DFT results

crystal & space group & observed & method & formation energy [eV/atom] \\
\hline
CuCaBa & P6₃/mmc, hexagonal & - & DFT-r2SCAN & 0.0 \\
Zr₂PbBaO₆ & R3, rhombohedral & - & DFT-PBE & -2.9 \\
sulvanite-type TaCu₃Se₄ & - & - & r2SCAN+D4 & -0.6 \\
1T-MnO₂ & P3̄m1, trigonal & MnO2 (phase not stated): formation enthalpy -519.7 kJ/mol, or -1.795 eV/atom (298 K) & r2SCAN+U+rVV10 & -1.8 \\
SO₃I₂Cl & P1̄, triclinic & - & HSE06+D3 & -0.6 \\
CuTlS & P4/nmm, tetragonal & formation enthalpy -88.31 kJ/mol (298 K, EMF of cells with a Cu+ solid electrolyte) & DFT-r2SCAN & -0.3 \\
Mn₄KAsS₃ & Cmcm, orthorhombic & - & DFT-r2SCAN & -1.0 \\
Rb2NaCoF6 & Fm-3m & - & r2SCAN+rVV10 & -2.8 \\
Ba₃Li₄As₄ & Immm, orthorhombic & - & DFT-HSE06 & -1.1 \\
Os₅LaB₄ & P2/m, monoclinic & - & DFT-PBE & -0.2 \\
Th₂Ni₃La₂O₁₀ & I4/mmm, tetragonal & - & DFT-r2SCAN & -2.8 \\
OsRbO₂F₂ & P4/mmm, tetragonal & - & r2SCAN+rVV10 & -2.0 \\
Na2Rh3As & R-3m & - & r2SCAN+rVV10 & -0.1 \\
Li7Sn & Pm-3 & - & DFT-r2SCAN & -0.2 \\
WBe₂ZnN₄ & P4̄2m, tetragonal & - & DFT-r2SCAN & -0.7 \\
Be₂Ru₃Th & P6/mmm, hexagonal & - & DFT-PBEsol & -0.2 \\
Cu₆Ba₂S₅ & P4̄m2, tetragonal & - & DFT-r2SCAN & -0.8 \\
NO₂ & P2₁/m, monoclinic & - & r2SCAN+D4 & -0.1 \\
PrSiB₃ & P4/mbm, tetragonal & - & DFT-PBE & -0.4 \\
WPdRa₂O₆ & Fm3̄m, cubic & - & DFT-r2SCAN & -2.3 \\
YInO3 & Pnma & - & DFT-r2SCAN & -2.8 \\
Hf₂Si₂SeS & P4/nmm, tetragonal & - & DFT-r2SCAN & -1.2 \\
CuCsF₅ & Cmc2₁, orthorhombic & - & DFT-r2SCAN & -1.9 \\
L11 PtCo & - & PtCo (P4/mmm): formation enthalpy -26.8 kJ/mol (ordered) & DFT-r2SCAN & -0.1 \\